{"compound": "K5AgSe3", "space_group": "P-62m, hexagonal", "system": "-0.75% isotropic strain within the (0001) plane", "method": "PBE+D3(BJ)", "energy relative to the unstrained cell [meV/atom]": 0.723, "mean in-plane stress, positive in tension [GPa]": -0.454}
{"compound": "ordered Cd0.5Hg0.5S", "space_group": "P-4m2, tetragonal", "method": "r2SCAN meta-GGA", "volume [Å³ per atom]": 25.8}
{"compound": "As2Te3", "system": "2D sheet, biaxial in-plane strain ε = +1.6%", "method": "PBE+D3", "ionization potential [eV]": 4.94}
{"compound": "CaF2-type CoSi2", "method": "r2SCAN meta-GGA", "volume [Å³ per atom]": 12.6, "experimental value": "volume = 12.87 Å³/atom (diffraction)"}
{"compound": "IrCu3Al8", "space_group": "C222, orthorhombic", "system": "+2% isotropic strain within the (001) plane", "method": "MACE-MPA-0 (machine-learned potential)", "volume [Å³ per atom]": 15.5}
{"compound": "NiFe", "space_group": "Pm-3m", "system": "at 2.5 GPa", "method": "DFT (PBE)", "volume [Å³ per atom]": 11.5, "experimental value": "NiFe (P4/mmm) at ambient pressure: volume = 11.49 Å³/atom (diffraction)"}
{"compound": "Ba3Ti2NbO9", "space_group": "Cmmm", "method": "DFT (PBEsol)", "energy of formation [eV per atom]": -3.12}
{"compound": "CaLaC12", "space_group": "P4/mmm", "method": "optB88-vdW", "remark": "doubtful: it includes the strain energy of another functional's geometry", "energy of formation [eV per atom]": 1.53}
{"compound": "ordered Ba0.5Sr0.5ZrO3", "space_group": "Pmm2, orthorhombic", "system": "+1.5% biaxial (001) strain at constant perpendicular cell length", "method": "r2SCAN meta-GGA", "energy relative to the unstrained cell [meV/atom]": 7.922, "mean in-plane stress, positive in tension [GPa]": 5.574}
{"compound": "Fe3AsO7", "space_group": "R3m, rhombohedral", "method": "PBE+U", "lattice constant a [Å]": 8.241, "lattice constant c [Å]": 7.063}
{"compound": "Ba2As2O5", "space_group": "P2_1/c, monoclinic", "method": "DFT (PBE)", "computed smallest direct gap [eV]": 3.083}
{"compound": "ordered AlAs0.5Sb0.5", "space_group": "R3m, rhombohedral", "system": "+1.5% biaxial (0001) strain at constant perpendicular cell length", "method": "PBE+D3(BJ)", "remark": "without LO-TO splitting", "top optical phonon [cm⁻¹]": 352}
{"compound": "wurtzite CdSe", "space_group": "P63mc", "system": "+0.5% uniaxial strain along [0001]", "method": "Stillinger-Weber (force field)", "volume [Å³ per atom]": 27.8, "experimental value": "unstrained CdSe (P63mc): volume = 28.05 Å³/atom (diffraction)"}
{"compound": "WTaO4", "space_group": "P-42_1m, tetragonal", "method": "DFT (PBEsol)", "volume [Å³ per atom]": 11.4}
{"compound": "ordered Hf0.5Ti0.5S2", "space_group": "P-3m1, trigonal", "system": "-2% isotropic strain within the (0001) plane", "method": "rev-vdW-DF2", "energy relative to the unstrained cell [meV/atom]": 9.353, "mean in-plane stress, positive in tension [GPa]": -3.640}
{"compound": "CdMnSeTe", "space_group": "P3m1, trigonal", "method": "MACE-MPA-0 (machine-learned potential)", "volume [Å³ per atom]": 31.6}
{"compound": "FeNi7", "space_group": "C2/m, monoclinic", "method": "EAM (force field)", "shear modulus (Hill average) [GPa]": 78.18, "Young's modulus (Hill average) [GPa]": 203.4}
{"compound": "Hf5C2Ge2Sn", "space_group": "R3m, rhombohedral", "method": "rSCAN", "density of states within about 0.2 eV of the Fermi level [states/eV per atom]": 0.448}
{"compound": "Fe2Te3", "space_group": "P-31c, trigonal", "method": "DFT (PBEsol)", "net moment [μB per atom]": 0.41}
{"compound": "AlPd6Au", "space_group": "P4/mmm, tetragonal", "system": "at the lattice parameters of MgPd6Au", "method": "DFT (PBE)", "computed band gap [eV]": 0.00}
{"compound": "Ru3Pd2Ge2Si3", "space_group": "Cmmm, orthorhombic", "system": "under 1.5 GPa", "method": "r2SCAN+D3(BJ)", "volume [Å³ per atom]": 13.2}
{"compound": "InAl5N5P", "space_group": "P3m1", "method": "MACE-MPA-0 (machine-learned potential)", "energy of formation [eV per atom]": -0.96}
{"compound": "ordered Cd0.5Zn0.5O", "space_group": "Cmmm, orthorhombic", "system": "at the lattice parameters of MgZnO2", "method": "HSE06 hybrid DFT", "computed smallest direct gap [eV]": 1.605}
{"compound": "TaWSi2", "space_group": "P4/mmm, tetragonal", "method": "MACE-MPA-0 (machine-learned potential)", "volume [Å³ per atom]": 15.7}
{"compound": "BaPbSn2O6", "space_group": "Pmm2", "system": "at 8 GPa", "method": "TPSS", "volume [Å³ per atom]": 13.4}
{"compound": "LiPb", "space_group": "Fd-3m", "method": "DFT (PBE)", "volume [Å³ per atom]": 25.8, "experimental value": "LiPb (R-3m): volume = 22.21 Å³/atom (diffraction)"}
{"compound": "ordered PtGe0.5Si0.5", "space_group": "P2_1, monoclinic", "method": "r2SCAN meta-GGA", "density of states within about 0.2 eV of the Fermi level [states/eV per atom]": 0.285}
{"compound": "GaSiGe2", "space_group": "P1, triclinic", "system": "P1-ordered, unlike-pair fraction 50%", "method": "DFT-LDA", "density [g/cm³]": 5.891, "mean distance to the nearest neighbour [Å]": 2.533, "lattice constant a [Å]": 5.514, "lattice constant b [Å]": 7.047, "lattice constant c [Å]": 7.054}
{"compound": "Pb2Sn2N3F3", "space_group": "Pmmm, orthorhombic", "method": "r2SCAN meta-GGA", "hole mass (harmonic mean over directions) [m_e]": 0.353}
{"compound": "RbAgCl2", "space_group": "P-3m1, trigonal", "method": "PET-OMat-S (machine-learned potential)", "lowest optical phonon at the zone centre (negative if imaginary) [cm⁻¹]": 38.39}
{"compound": "ScCu2InO4", "space_group": "C2/m, monoclinic", "system": "-3% isotropic strain within the (001) plane", "method": "PET-OMAD-S (machine-learned potential)", "volume [Å³ per atom]": 12.8}
{"compound": "zincblende GaN", "method": "GW (G0W0@PBE)", "computed band gap [eV]": 2.41, "experimental value": "band gap = 3.28 eV (zincblende)"}